Simulation summary

RbZn4As3 (space group P4/mmm) by HSE06 → calculated band-gap energy 0.69 eV [lab value: band gap = 0.58 eV (polycrystal, Arrhenius fit of intrinsic resistivity above 595 K)]
MgS2O7 (space group P2_1/c), start: r²SCAN by GW (G₀W₀@r2SCAN) → calculated band-gap energy 10.06 eV
LiTi2V2O6 (space group C2/m) by r2SCAN → calculated band-gap energy 0.56 eV
CsTlWO4 (space group Pnma) by DD-r2SCANH with spin-orbit coupling → calculated band-gap energy 6.29 eV
PbBiSbTe4 (space group R-3m) by HSE06 → calculated band-gap energy 0.94 eV
rocksalt LiBr (space group Fm-3m) by r2SCAN+U → calculated band-gap energy 5.87 eV [lab value: band gap = 7.6 eV (rock salt, mostly low-temperature values)]
KCrVO6 (space group P-1) by HSE06 → calculated band-gap energy 3.25 eV
PmTeCl (space group P4/nmm) by HSE06 (remark: 4f levels left out) → calculated band-gap energy 0.99 eV
K2CoTiO4 (space group C2/m) by r2SCAN+U → calculated band-gap energy 2.10 eV
(Br2)(Cl2)(ICl3) (space group P1) by HSE06+D3 → calculated band-gap energy 2.74 eV
P2O2F4 (space group P-1) by r2SCAN+D4 → calculated band-gap energy 5.57 eV
Cs2LiLaAs2 (space group Ibam) by HSE06 → calculated band-gap energy 1.74 eV